Crystal & observed & Method & Mean atomic volume [Å^3/atom] \\
\hline
Cr3Si-type HgZr₃ & volume 21.48 Å³/atom (diffraction) & DFT (PBEsol) & 21 \\